Crystal; Symmetry; Case; Method; Result; lab value
AgCuS; P21/m; -; r2SCAN meta-GGA; net spin moment 0.0 μB/atom; -
trigonal Ac3EuO4Se2; P3m1; -; the free ion's multiplets; free-ion μ_eff of the f ion at 300 K 3.1 Bohr magnetons; -
Sn2TaO2F5; P-1; -; r2SCAN+rVV10; enthalpy of formation -2.8 eV/atom; -
Cu2S5; P21; -; r2SCAN+rVV10; net spin moment 0.0 μB/atom; -
rhombohedral Th2Ac2BaO8; R-3m; start: r²SCAN; GW (G0W0@r2SCAN); computed band gap 4.7 eV; -
orthorhombic SnCo2Lu6; Immm; -; r2SCAN meta-GGA; "crystal density 10.27 g/cc; formation energy ΔEcp relative to the most competing phases 20 meV atom⁻¹; cohesive energy Ec 4.61 eV/atom"; -
orthorhombic Ni2Lu2Ge; Immm; -; r2SCAN meta-GGA; mean atomic volume 17 Å^3/atom; -
rhombohedral PbLiF3; R3c; -; HSE06 hybrid DFT; computed band gap 5.6 eV; -
trigonal AlBe2AgO4; P-3m1; -; r2SCAN meta-GGA; "crystal density 5.08 g/cc; formation energy ΔEcp relative to the most competing phases 15 meV atom⁻¹; cohesive energy Ec 5.74 eV/atom"; -
tetragonal GaBe2BaP3; P42/mmc; -; HSE06 hybrid DFT; computed band gap 0.2 eV; -
Na6Si2O7; P1; -; r2SCAN meta-GGA; mean atomic volume 13 Å^3/atom; -
rhombohedral SnHfCd2O6; R3; -; r2SCANh; computed band gap 3.5 eV; -
rhombohedral CrAl3O6; R-3c; -; r2SCAN+U; net spin moment 0.0 μB/atom; -
tetragonal BeZnO2; P41212; -; DFT (PBE); enthalpy of formation -2.0 eV/atom; -
orthorhombic Tc2MnSr3O8; Pmc21; -; r2SCAN+U; "crystal density 5.68 g/cc; formation energy ΔEcp relative to the most competing phases 23 meV atom⁻¹"; -
HBr2; P21/c; -; HSE06 hybrid DFT; computed band gap 3.4 eV; -
Ta3WMoC4; R3m; no spin; r2SCAN meta-GGA; "crystal density 13.91 g/cc; cohesive energy Ec 8.01 eV/atom; density of states at the Fermi energy 0.224 per eV per atom"; -
orthorhombic ThLi2O3; Cmmm; -; r2SCAN meta-GGA; "crystal density 5.98 g/cc; formation energy ΔEcp relative to the most competing phases 127 meV atom⁻¹; cohesive energy Ec 5.90 eV/atom"; -
tetragonal Fe2Sr3O5Br2; I4/mmm; -; r2SCAN+rVV10; mean atomic volume 16 Å^3/atom; volume = 16.56 Å³/atom (diffraction)
orthorhombic CoK2O3; Cmce; -; r2SCAN+U; "crystal density 3.03 g/cc; formation energy ΔEcp relative to the most competing phases -14 meV atom⁻¹"; -
rhombohedral BaSbO3; R-3; -; r2SCANh; computed band gap 1.7 eV; BaSbO3 (breathing-distorted cubic perovskite, Fm-3m): smallest direct gap = 2.54 eV (powder, 300 K, diffuse reflectance spectroscopy)
Cr2OF5; Fdd2; -; r2SCAN+rVV10; computed band gap 1.0 eV; -
orthorhombic Pt3Mg5Pr; Amm2; -; DFT (PBEsol); mean atomic volume 20 Å^3/atom; -
orthorhombic NiSiN2; I212121; -; r2SCAN meta-GGA; computed Eg (direct) 0.93 eV; -